[r2SCAN] magnesium zinc zirconium oxide (MgZnZrO4) (space group Imma) (remark: without LO-TO splitting): highest phonon wavenumber at q = 0 (without LO–TO splitting) = 672 cm⁻¹
[r2SCAN+rVV10] Ge4Sb2Te7 (space group R-3m) (remark: has imaginary modes; without LO-TO splitting): highest phonon wavenumber at q = 0 (without LO–TO splitting) = 174 cm⁻¹
[r2SCAN+U] zinc manganese fluoride (ZnMnF5) (space group C2/c) (remark: without LO-TO splitting): highest phonon wavenumber at q = 0 (without LO–TO splitting) = 642 cm⁻¹
[r2SCAN+U] Ca4MnF10 (space group R-3m) (remark: without LO-TO splitting): highest phonon wavenumber at q = 0 (without LO–TO splitting) = 456 cm⁻¹
[r2SCAN] Bi2CuTiO6 (space group P21/c) (remark: has imaginary modes; without LO-TO splitting): highest phonon wavenumber at q = 0 (without LO–TO splitting) = 656 cm⁻¹
[r2SCAN] silver zinc fluoride (Ag2Zn2F7) (space group Fd-3m) (remark: has imaginary modes; without LO-TO splitting): highest phonon wavenumber at q = 0 (without LO–TO splitting) = 486 cm⁻¹
[r2SCAN] disodium molybdate (Na2MoO4) (space group Fddd) (remark: without LO-TO splitting): highest phonon wavenumber at q = 0 (without LO–TO splitting) = 918 cm⁻¹ [expt.: Na2MoO4 (cubic spinel, Fd-3m): highest zone-centre phonon = 888 cm⁻¹ (powder, 300 K, Raman spectroscopy)]
[r2SCAN+U] GdCrO3 (space group Pnma) (remark: without LO-TO splitting): highest phonon wavenumber at q = 0 (without LO–TO splitting) = 706 cm⁻¹
[r2SCAN] vanadium sulfide (V7S8) (space group P-1) (remark: without LO-TO splitting): highest phonon wavenumber at q = 0 (without LO–TO splitting) = 362 cm⁻¹
[r2SCAN] ordered RuAs0.5P1.5 (space group Pm) (remark: without LO-TO splitting): highest phonon wavenumber at q = 0 (without LO–TO splitting) = 479 cm⁻¹
[r2SCAN] V-Cr-Ga compound VCr2Ga (space group Ama2) (remark: without LO-TO splitting): highest phonon wavenumber at q = 0 (without LO–TO splitting) = 269 cm⁻¹
[r2SCAN] BiCd2SbO6 (space group R3) (remark: without LO-TO splitting): highest phonon wavenumber at q = 0 (without LO–TO splitting) = 659 cm⁻¹
[r2SCAN] gadolinium orthoaluminate (GdAlO3) (space group R-3c) (remark: without LO-TO splitting): highest phonon wavenumber at q = 0 (without LO–TO splitting) = 775 cm⁻¹
[r2SCAN] ZrFeIrAl (space group F-43m) (remark: without LO-TO splitting): highest phonon wavenumber at q = 0 (without LO–TO splitting) = 296 cm⁻¹
[r2SCAN] SrZn2P2 (space group P-3m1) (remark: without LO-TO splitting): highest phonon wavenumber at q = 0 (without LO–TO splitting) = 303 cm⁻¹ [expt.: SrZn2P2 (P-3m1): highest zone-centre phonon = 313 cm⁻¹ (film, Raman)]
[r2SCAN] barium hydroxide bromide (Ba(OH)Br) (space group Pnma) (remark: without LO-TO splitting): highest phonon wavenumber at q = 0 (without LO–TO splitting) = 3788 cm⁻¹